{"compound": "Sr3LaSi8", "space_group": "P-4m2", "method": "r2SCAN meta-GGA", "volume per atom [A^3/atom]": 22.6}
{"compound": "Y10Ge3Si3", "space_group": "P-62m, #189", "method": "r2SCAN meta-GGA", "volume per atom [A^3/atom]": 25.0}
{"compound": "LiSnN", "space_group": "P6_3mc, #186", "method": "HSE06+D3", "volume per atom [A^3/atom]": 14.0}
{"compound": "MgMoO4", "space_group": "P-1, #2", "system": "without spin polarization", "experiment": "MgMoO4 (C2/m): volume = 13.23 Å³/atom (293 K, diffraction)", "method": "r2SCAN meta-GGA", "volume per atom [A^3/atom]": 10.9}